DFT results

1. Al5Ag3 in Cm, #8: DFT-PBEsol bulk modulus B_0 99 GPa
2. PbMn2Br6 in C2/m: rVV10 bulk modulus B_0 21 GPa
3. CuNiTi4 in P4/mmm, #123: EAM (force field) (remark: doubtful: it relaxed to a cell whose proportions differ from the given one's by over 8%) bulk modulus B_0 114 GPa
4. Rh2MnSc in Fm-3m, #225: DFT-r2SCAN bulk modulus B_0 158 GPa
5. Fe4ZrSi2 in P42/mnm, #136: DFT-PBEsol bulk modulus B_0 219 GPa
6. Al2Ag2S3Te in C2, #5: DFT-PBEsol bulk modulus B_0 65 GPa
7. CuPdSrGe2 in I-4m2, #119: PET-OMAD-S (machine-learned potential) bulk modulus B_0 80 GPa
8. InSc2YN4 in C2/m, #12: DFT-PBEsol bulk modulus B_0 190 GPa
9. Ga2In3PSb4 in R3m, #160: MACE-MPA-0 (machine-learned potential) bulk modulus B_0 45 GPa
10. Pt2Ta in I4/mmm, #139: DFT (LDA) bulk modulus B_0 292 GPa
11. SnInI3 in C2/m, #12: DFT-PBEsol bulk modulus B_0 13 GPa
12. In8Ag3Au in Pm-3m, #221: DFT-PBEsol bulk modulus B_0 59 GPa
13. Hg2Cd3Zn5Se2Te8 in Pm, #6: Stillinger-Weber (force field) bulk modulus B_0 51 GPa
14. Sn4TeS7 in Fmm2, #42: r2SCAN+D3(BJ) bulk modulus B_0 27 GPa
15. GaPdSc in P-6m2, #187: MACE-MPA-0 (machine-learned potential) bulk modulus B_0 93 GPa
16. IrMn2O4 in Cmmm, #65: SevenNet-0 (machine-learned potential) bulk modulus B_0 89 GPa
17. Ag3Cu2 in I4/mmm: MACE-MPA-0 (machine-learned potential) bulk modulus B_0 94 GPa
18. CuIr2Zr in P4/mmm, #123: SevenNet-0 (machine-learned potential) bulk modulus B_0 239 GPa
19. YScS3 in Cmcm: PET-OMat-S (machine-learned potential) bulk modulus B_0 81 GPa
20. GaAl3Sb4 in P-43m, #215: PET-MAD-S 1.6 (machine-learned potential) bulk modulus B_0 50 GPa
21. Ga4Al2PBi2Sb3 in P1, #1: PET-OMat-S (machine-learned potential) bulk modulus B_0 45 GPa
22. Ga3IrY2 in P63/mmc, #194: DFT-PBEsol bulk modulus B_0 115 GPa
23. Fe4Co5 in I4/mmm: DFT-PBEsol bulk modulus B_0 222 GPa
24. PtCs2F4BrCl in I4mm, #107: PET-MAD-S 1.6+D3(BJ) (machine-learned potential) bulk modulus B_0 20 GPa
25. CrV2B6 in P6/mmm, #191: SevenNet-0 (machine-learned potential) bulk modulus B_0 289 GPa
26. Sc3Pd2Cu in P-3m1: DFT-PBEsol bulk modulus B_0 116 GPa
27. Sn2Mg6O in P-3m1, #164: DFT-r2SCAN bulk modulus B_0 60 GPa
28. Ru2Ba6N6O in R-3, #148: SevenNet-0 (machine-learned potential) bulk modulus B_0 34 GPa
29. CuCo2VZr2 in C2/m, #12: DFT-r2SCAN bulk modulus B_0 171 GPa
30. tetragonal KN3 in I4/mcm, #140: PET-OMat-S (machine-learned potential) bulk modulus B_0 20 GPa; vs expt.: bulk modulus 18.6 GPa (powder, X-ray equation of state)
31. Hf3GeCN in P-3m1, #164: PET-OMAD-S (machine-learned potential) bulk modulus B_0 176 GPa
32. CaTaNO2 in Pmc21: MACE-MPA-0 (machine-learned potential) bulk modulus B_0 120 GPa